Calculated properties

alpha′-gallium(III) sulfide (Cc), (010) facet, slab thickness = 13.1 Å
functional: HSE06@PBE
ionization potential (IP): 6.86 eV

palladium diselenide (PdSe$_2$) (Pa$\bar{3}$), (100) facet, slab thickness = 9.3 Å
functional: DFT-PBEsol
WF: 4.82 eV
experiment: PdSe2 (puckered pentagonal layered, Pbca): work function = 4.88 eV (film, 20 layers, Kelvin probe force microscopy)

In2AlAs3 (P3m1), (11-20) surface, 6.4 Å film
functional: hybrid DFT (HSE06)
calculated direct gap E$_g$,dir: 1.350 eV

Hf$_2$SSe$_3$ (P3m1)
functional: PBE+D3(BJ)
unit cell dimension a: 3.688 Å
c-axis lattice parameter: 23.96 Å

Ga2SiTe (P3m1), (11-20) surface, 8.3 Å film
functional: HSE06+D3(BJ)
electron affinity χ: 3.78 eV

In4AlAs2Sb3 (Cm), (010) surface, 6.7 Å film
functional: PBE+D3(BJ)
remark: doubtful: it includes the strain energy of another functional's geometry
specific surface energy: 0.66 J m-2

MgHg$_2$Te$_3$ (I$\bar{4}$m2), (100) facet, slab thickness = 9.2 Å
functional: DFT (r2SCAN)
specific surface energy: 0.22 J m-2

InGaSc$_2$N$_4$ (P3m1), Se-for-N substitution (Se$_{N}$) (next to 3 In and 1 Sc), 1 out of 16
functional: DFT (r2SCAN)
calculated largest energy gap near the Fermi level: 1.333 eV
calculated HOMO-LUMO gap: 0.000 eV

In2GaAlO6 (Cm)
functional: MACE-MPA-0 (machine-learned potential)
formation enthalpy: -2.15 eV/atom

Sc$_3$Ga$_2$AlN$_6$ (Cm)
functional: DFT (LDA)
calculated largest energy gap near the Fermi level: 2.443 eV
calculated HOMO-LUMO gap: 2.443 eV

Ga$_2$Al$_2$N$_3$P (P3m1), neutral Ga antisite on the Al site (Ga$_{Al}$) (next to 1 N), 32-atom supercell
functional: DFT-PBEsol
maximum change in position of a host atom: 0.034 Å

Si$_5$Ge$_2$C (P$\bar{4}$2m)
functional: DFT (LDA)
mean density of states in a window of roughly ±0.4 eV centred on E$_F$: 0.102 states/eV per atom
G$_H$: 72.91 GPa
aggregate Young's modulus Y (VRH): 178.7 GPa
Poisson's ratio from the Hill-averaged bulk and shear moduli: 0.225
empirical-model Hv: 11.01 GPa
longitudinal wave speed c$_L$ in a polycrystal: 7.560 km/s

Ge$_4$SSe$_3$ (Pm)
functional: r²SCAN+rVV10
hole effective mass (harmonic mean over directions): 1.226 m_e

MgCd$_2$Zn$_2$Te$_5$ (R3m), (11$\bar{2}$0) facet, slab thickness = 8.9 Å
functional: DFT-PBEsol
specific surface energy: 0.28 J m-2

GeSiO$_4$ (P2$_1$), neutral F interstitial (F$_{i}$), 24-atom supercell
functional: LAK
total spin moment per cell: 1 Bohr magnetons
largest single-site spin moment (m$_{max}$): 0.593 Bohr magnetons

α-quartz GeO2 (P3221), (0001) surface, 7.7 Å film
functional: optB86b-vdW
ionization potential (IP): 8.39 eV

ZrSnS$_4$ (P2/m), Br-for-S substitution (Br$_{S}$) (next to 2 Sn and 1 Zr), 1 out of 16
functional: DFT (LDA)
remark: doubtful: it includes the strain energy of another functional's geometry
substitutional energy: -0.97 eV

SrGa2 (P6/mmm), neutral Ga vacancy, 24-atom cell, Sr-rich
functional: DFT-PBEsol
formation energy: 0.81 eV

2H delafossite GaCuO$_2$, (10$\bar{1}$0) facet, slab thickness = 5.2 Å
functional: HSE06+D3(BJ)
ionization potential (IP): 5.84 eV

cadmium tin phosphide (CdSnP$_2$) (R3m), Sb-for-Cd substitution (Sb$_{Cd}$), 1 out of 7
functional: DFT-PBEsol
mean density of states in a window of roughly ±0.4 eV centred on E$_F$: 0.185 states/eV per atom

TaNbN2 (Imm2), (100) surface, 4.4 Å film
functional: DFT-PBE
mean density of states in a window of roughly ±0.2 eV centred on E$_F$: 0.848 states/eV per atom

InYAl$_2$N$_4$ (P3m1), (11$\bar{2}$0) facet, slab thickness = 8.5 Å
functional: DFT-PBEsol
ionization potential (IP): 4.43 eV

NbWMo$_2$ (Cmmm)
functional: DFT-PBEsol
transverse sound velocity v$_t$ of the polycrystalline aggregate: 3.102 km/s
Θ$_D$ (elastic): 410.9 K

HgMgSeTe (R3m), (11$\bar{2}$0) facet, slab thickness = 11.2 Å
functional: DFT-PBE
ionization potential (IP): 5.31 eV